First-principles data

## Li₂SrTaNbO₇ [I4mm, no. 107]
PBE results
remark: doubtful: it includes the strain energy of another functional's geometry
energy difference ΔE with respect to the P4/mmm ordered configuration: -0.496 meV/atom

## Sr2CuCoO6 [P4/mmm]
PBEsol results
net magnetization: 0.30 Bohr magnetons per atom

## marshite (copper(I) iodide), pressurized to 2 GPa
PBE results
lattice parameter a: 5.988 angstrom
density ρ: 5.892 g/cm3
average nearest-neighbor distance ⟨dNN⟩: 2.593 angstrom
shortest I–neighbor distance in the first coordination shell: 2.593 angstrom
longest I–neighbour distance in the first coordination sphere: 2.593 angstrom
relative change in volume ΔV/V0: -4.450 %
experiment: CuI (F-43m) at ambient pressure: a = 6.15 Å (diffraction); CuI (zincblende, F-43m) at ambient pressure: density 5.65 g/cm³

## CaZrMn4Si4 [C2/m]
PBEsol results
atomic volume: 14.7 Å^3/atom

## Sn3As4 [I-43d], at 20 GPa
PET-OMAD-S (machine-learned potential) results
atomic volume: 18.4 Å^3/atom

## Ga₂AlSb₃ [C222₁, no. 20]
HSE06@PBE results
calculated VBM–CBM gap: 1.07 eV

## Bi₂ScAlO₆ [C2/m, no. 12]
PBEsol results
remark: doubtful
harmonic mean of the directional hole effective masses: 1.558 m_0

## GaAl₂N₂P [P2₁, no. 4], in the unit cell of GaAl₂N₂As
HSE06@PBE results
calculated minimum direct band gap: 3.295 eV

## hcp magnesium [P6₃/mmc, no. 194], -1% (0001) biaxial strain
PBE results
lowest zone-centre optic mode frequency (negative when imaginary): 148.9 1/cm

## cubic BaZrO3 [Pm-3m], +2.4% uniaxial strain along [111]
GW (G₀W₀@PBEsol) results
calculated minimum direct band gap: 4.833 eV
experiment: unstrained BaZrO3 (cubic perovskite, Pm-3m): smallest direct gap 4.89 eV (UV-visible transmittance)

## BaPbTiO4 [I4mm]
MACE-MPA-0 (machine-learned potential) results
remark: without LO-TO splitting
ω_max(Γ): 510 1/cm

## ScZnAlO₄ [R3m, no. 160], +2% (0001) biaxial strain
PBE results
calculated VBM–CBM gap: 3.38 eV